Simulation summary

When TiS (P63/mmc) is measured, the formation enthalpy is -65 kcal/mol (298 K). Within PBE, TiS (titanium monosulfide) in P-6m2, hexagonal is found to have a formation energy of -1.48 eV/atom.

a (110)-oriented CdAgSb surface in F-43m, cubic (11.6 Å film) was studied in PBEsol, where its nearest-neighbor distance averaged over all atoms equals 2.800 angstrom, its film thickness (nucleus to nucleus) equals 9.501 angstrom and its shortest nearest-neighbor distance equals 2.729 angstrom.

Within PBE, a thin film exposing the (10-10) face of TaN (tantalum nitride) (about 8 Å thick) is found to have an a-axis lattice constant of 2.922 angstrom, a unit-cell parameter b of 5.232 angstrom, a nearest-neighbor distance averaged over all atoms of 2.095 angstrom and an out-of-plane distance between the outermost atoms of 5.632 angstrom.

a (001)-oriented MoTa2Si6 surface in C222, orthorhombic (6.5 Å film) was studied in PBEsol, where its nearest-neighbor distance averaged over all atoms equals 2.555 angstrom, its film thickness (nucleus to nucleus) equals 4.446 angstrom and its shortest nearest-neighbor distance equals 2.529 angstrom.

Within PBE, the (010) surface of Sb2SeTe2 in Pm (10.5 Å film) is found to have an EA of 4.55 eV.

Within r2SCAN+D3(BJ)-ATM, a (010)-oriented AlAsN2O surface in Cc, monoclinic (5.8 Å film) is found to have an EA of 4.17 eV.

a (001)-oriented WIn2O6 surface in P4_2/mnm, tetragonal (4.8 Å film) was studied in r²SCAN, where its surface formation energy equals 1.61 J m-2.

Within PBE, a (11-20)-oriented SnCdPAs surface in R3m, rhombohedral (8.5 Å film) (remark: doubtful: it includes the strain energy of another functional's geometry) is found to have a surface formation energy of 0.33 J m-2.

Within PET-OMAD-S (machine-learned potential), Pt2GeSi in P2_1/m, monoclinic is found to have a formation energy of -0.63 eV/atom.

AlScN2 in Pmmn, orthorhombic was studied in PBEsol, where its formation energy equals -1.66 eV/atom.

The (010) surface of InGaAlP3 in Imm2 (4.0 Å film) was studied in HSE06@PBE, where its EA equals 3.47 eV.

Within PET-OMat-S (machine-learned potential), a V_{Al}⁰ center (next to 4 Pt and 4 Rh) in Al3PtCoRh in P4mm, tetragonal (24-atom cell, from the pure elements) is found to have a defect formation enthalpy ΔH_f of 1.64 eV.

When undoped InBO3 (R-3c) is measured, the band gap is 5.4 eV (powder). A neutral O vacancy in calcite-type InBO3 in R-3c (40-atom cell) was studied in PBE+D3, where its calculated largest E_g near the Fermi energy equals 2.025 eV and its calculated ε(lowest unoccupied) − ε(highest occupied) equals 2.025 eV.

a (001)-oriented α-strontium disilicide surface (6.5 Å film) was studied in r²SCAN, where its nearest-neighbor distance averaged over all atoms equals 2.621 angstrom, its film thickness (nucleus to nucleus) equals 5.184 angstrom and its shortest nearest-neighbor distance equals 2.334 angstrom.

a (0001)-oriented lonsdaleite silicon surface (9.5 Å film, hydrogen-capped) was studied in WC, where its EA equals 3.80 eV.

Within PW91, a (001)-oriented MoW2Si6 surface in C222, orthorhombic (19.8 Å film) (remark: doubtful: it includes the strain energy of another functional's geometry) is found to have a surface formation energy of 1.90 J m-2.

A B_{C} center (site 4 of 4) in SnSi5C6 in R3, rhombohedral (1 in 12) was studied in PBE+D3, where its calculated largest E_g near the Fermi energy equals 2.270 eV and its calculated ε(lowest unoccupied) − ε(highest occupied) equals 0.000 eV.

Experimentally, YMnO3 (P63cm) has a volume of 12.49 Å³/atom (diffraction). orthorhombic yttrium manganite in Pnma, orthorhombic was studied in SevenNet-0 (machine-learned potential), where its mean atomic volume equals 11.8 A^3/atom.

Experiment gives RbI (Fm-3m) an ionisation energy of 7.12 eV (photoelectric threshold). Within r2SCAN+D4, a (110)-oriented CsCl-type rubidium iodide surface (18.5 Å film) is found to have a valence band maximum below the vacuum level of 5.18 eV.

Within LDA, As substituting for Se (site 4 of 5) in HfSSe in P3m1 (20% As) is found to have a calculated ε(lowest unoccupied) − ε(highest occupied) of 0.000 eV.

A Sr_{Ba}⁰ center in BaSrH4 in P4/mmm, tetragonal (24-atom cell) was studied in PBE, where its average outward breathing displacement of the defect's nearest neighbours equals -0.086 angstrom and its displacement d_max of the most displaced host atom equals 0.087 angstrom.

Within HSE06@PBE, a thin film exposing the (100) face of SnSiO4 (about 9 Å thick (on the ordered crystal's own axes)) is found to have a calculated minimum direct energy gap of 3.587 eV.

Within PBEsol, NiFeMn2 in P4/mmm, tetragonal is found to have a mean atomic volume of 11.2 A^3/atom.

V2TiZrSi8 in C222, orthorhombic was studied in SCAN (remark: doubtful: it includes the strain energy of another functional's geometry), where its ΔH_mix relative to TiVSi4 (F222) and ZrVSi4 (F222) equals 4.157 meV atom⁻¹.